crystal, symmetry, system, theory, remark, result, measured
YFe2Sn2, I4/mmm, -, PET-OMat-S (machine-learned potential), -, cell volume per atom 20.5 Å³/atom, -
Mg2SiGeP2As2, C2, "C2 ordered phase, 50% dissimilar pairs", r2SCAN, -, formation energy from the elements -0.42 eV/atom, -
WZn6, Fm-3m, -, PBEsol, -, bulk modulus B0 117 GPa, -
Ca2FeTaO6, P4/mmm, -, PBEsol, doubtful, cell volume per atom 11.7 Å³/atom, -
Au4B, R-3m, -, r2SCAN, -, density of states within about 0.2 eV of the Fermi energy 0.319 states/eV per atom, -
Mg2SnSi2O8, C2/m, on the lattice of Mg2SnGe2O8, OFR2, -, average electron effective mass 0.35 m_e, -
PbSe, Pm-3m, -, PBEsol, -, cell volume per atom 25.3 Å³/atom, "PbSe (Fm-3m): volume = 28.67 Å³/atom (298 K, diffraction)"
RuCo2CuAl4, I4/mmm, -1.5% biaxial strain parallel to (001), r2SCAN, -, a 3.886 Å; c-axis lattice parameter 12.72 Å; ρ_calc 6.748 g/cm3; average distance from each atom to its closest neighbor 2.445 Å; shortest Co–neighbor distance in the first coordination shell 2.398 Å; maximum first-shell Co–neighbour separation r_max 2.479 Å, -
Gd3S2F4, I4/mmm, under uniaxial strain of -3% in the [001] direction, PBEsol, "doubtful: the average over energy may be far from the value at the Fermi level itself, and can even change the other way", density of states within about 0.2 eV of the Fermi energy 2.531 states/eV per atom, -
Y2Pd3ZnSi4, P-4m2, -, HSE06, -, lowest zone-centre optic mode frequency (negative when imaginary) 79.58 cm-1, -
WO2, I41/amd, -, RPA@r²SCAN, doubtful: it includes the strain energy of another functional's geometry, energy difference ΔE vs. the rutile-type polymorph 101.2 meV/atom, -
Sr2RhCdN, P4/mmm, -, PBEsol, -, lowest zone-centre optic mode frequency (negative when imaginary) 24.73 cm-1, -
TiMoN, I41md, -, WC, -, density of states within about 0.2 eV of the Fermi energy 0.737 states/eV per atom, -
Ta2Fe3Co, R-3m, parallel spins, LDA, -, density of states within about 0.2 eV of the Fermi energy 1.292 states/eV per atom; DOS spin polarization near EF 18.08 %; largest atomic spin magnetic moment 0.907 μB, -
Cd6S2SeTe3, Cm, -2% biaxial strain in the (001) plane, MS2, -, calculated lowest direct band-gap energy E_dir 0.653 eV, -
VCo4Ge6, I-42m, -, PBEsol, -, cell volume per atom 14.2 Å³/atom, -
Fe14AlGa, Cmmm, -, HSE06, doubtful, formation energy from the elements -0.08 eV/atom, -
TiSn2, Fddd, -, HSE06, -, calculated energy band gap 0.00 eV, -
A15 V3Si, Pm-3n, +1% uniaxial strain along [110], HSE06, "doubtful: the average over energy may be far from the value at the Fermi level itself, and can even change the other way", density of states within about 0.2 eV of the Fermi energy 0.878 states/eV per atom, -
Y6Rh2Al5GaGe4, Amm2, -, HSE06, -, formation energy from the elements -1.02 eV/atom, -
Co2Ag2CuRu, C2/m, -, PET-OMat-S (machine-learned potential), -, cell volume per atom 14.2 Å³/atom, -
β-AgGaO2, -, +0.5% biaxial strain parallel to (100), HSE06, -, calculated energy band gap 1.83 eV, unstrained AgGaO2 (Pna21): band gap = 2.19 eV (powder)
C18H12Br4, P-1, at p = 6 GPa, rVV10, -, lowest zone-centre optic mode frequency (negative when imaginary) 58.85 cm-1, -
TiAl7, Fm-3m, -, PET-OMat-S (machine-learned potential), -, formation energy from the elements -0.16 eV/atom, -